Computed values

| compound | space group | system | theory | result | measured |
|---|---|---|---|---|---|
| TaNbV2O10 | Pm | -2% uniaxial strain along [010] | DFT-PBE | hole mass (harmonic mean over directions) 2.979 m_e; energy relative to the unstrained cell 3.413 meV/atom; uniaxial stress, positive in tension -3.979 GPa | - |
| MoWTe$_{4}$ | No. 187 | - | rev-vdW-DF2 | shear modulus (Hill average) 32.02 GPa; Young's modulus (Hill average) 75.90 GPa; elastic constant C11 129.6 GPa; elastic constant C12 28.64 GPa; elastic constant C13 11.82 GPa | - |
| Sn$_{4}$ZrS$_{8}$Se$_{2}$ | No. 156 | - | rev-vdW-DF2 | electron effective mass 0.55 electron masses | - |
| Ag2PdP2O7 | C2/c | -1% biaxial strain in the (010) plane | PET-OMat-S (machine-learned potential) | volume 14.5 Å³ per atom | unstrained Ag2PdP2O7 (C2/c): volume 13.71 Å³/atom (293 K, diffraction) |